We ran bond-order (force field) on Cd1 Te2 Zn1 (P-4m2) (uniaxially strained by -0.5% along [100]) (remark: without LO-TO splitting) and found that its highest zone-center phonon frequency is 237 cm-1. When N8 Si3 Sn3 (R3) is calculated with PET-OMAD-S (machine-learned potential) (remark: without LO-TO splitting), the highest zone-center phonon frequency is 933 cm-1. When Cu2 Ga1 In1 O4 (P-6m2) is calculated with r²SCAN+D4 (remark: without LO-TO splitting), the highest zone-center phonon frequency is 749 cm-1. Measurements on B1 P1 (zinc blende, F-43m) find a highest zone-centre phonon of 794 cm⁻¹ (300 K, Raman scattering). When B1 P1 (P6_3/mmc) is calculated with r²SCAN+rVV10 (remark: without LO-TO splitting), the highest zone-center phonon frequency is 984 cm-1.